Computed values

NiSc2O4 in P-1 by r2SCAN+U -> energy of formation -3.10 eV per atom
Ba5Sc2Ru2O13 in #63 by r²SCAN -> energy of formation -2.78 eV per atom
Ca3Ag4Si3 in #71 by r²SCAN -> energy of formation -0.34 eV per atom
Ru2Cu4Si in #139 by r²SCAN -> energy of formation -0.09 eV per atom
NaNdF4 in #143 by r2SCAN0 -> energy of formation -4.09 eV per atom [experimental value: NaNdF4 (alloy, P-6): formation enthalpy -2295 kJ/mol (298 K, oxide melt solution calorimetry)]
LiMn2Pd3 in #10 by r²SCAN -> energy of formation -0.50 eV per atom
CoWO3(BO3) in P-1 by r2SCAN+U -> energy of formation -1.95 eV per atom
Ba3WAs4 in #114 by r²SCAN -> energy of formation -0.94 eV per atom
Fe2Al in #164 by GGA-PBEsol -> energy of formation -0.21 eV per atom
Ti2AsF in #166 by r2SCAN+rVV10 -> energy of formation -1.53 eV per atom
PdGeAs2 in #19 by r2SCAN+rVV10 -> energy of formation -0.26 eV per atom
BaHfN2 in #129 by r²SCAN -> energy of formation -1.57 eV per atom
Y5FeRu in #9 by r²SCAN -> energy of formation -0.08 eV per atom
Hf2TaC2N in #194 by r²SCAN -> energy of formation -1.31 eV per atom
LaCuZrN2 in #11, NM calculation by r²SCAN -> energy of formation -1.33 eV per atom
NaYFe2C4 in #38 by r²SCAN -> energy of formation 0.06 eV per atom
Cu2AgP2 in P1 by r2SCAN+rVV10 -> energy of formation -0.05 eV per atom
Sr3MgGeP4 in P21/c by r²SCAN -> energy of formation -1.02 eV per atom
Ba2SrIrO6 in #12 by r²SCAN -> energy of formation -2.32 eV per atom
ZrFe3Co8Al4 in I4/mmm by r²SCAN -> energy of formation -0.38 eV per atom
MgMoO4 in #216 by r²SCAN -> energy of formation -2.42 eV per atom [experimental value: MgMoO4 (C2/m): formation enthalpy -335.5 kcal/mol (298 K)]
IrI2Br2 in #2 by r2SCAN+rVV10 -> energy of formation -0.25 eV per atom
CoScO3 perovskite by r²SCAN -> energy of formation -2.56 eV per atom
Rb2NiO3 in Cmcm by r²SCAN -> energy of formation -1.21 eV per atom
Fe4Co9Al3 in #221 by OFR2 -> energy of formation -0.28 eV per atom
Sr2MgIn2N4 in P4/mmm by r²SCAN -> energy of formation -0.30 eV per atom
TiCu3Si3 in #38 by r²SCAN -> energy of formation -0.24 eV per atom
WFe2Zn in #225 by r²SCAN -> energy of formation 0.12 eV per atom
YAg2ScO4 in #166, NM calculation by r²SCAN -> energy of formation -2.45 eV per atom
Ni2Pd2Pt in #139 by r²SCAN -> energy of formation -0.06 eV per atom
GaGeSi2N5 in #14 by r²SCAN -> energy of formation -0.79 eV per atom
CoPdSn in #129, NM calculation by r²SCAN -> energy of formation 0.03 eV per atom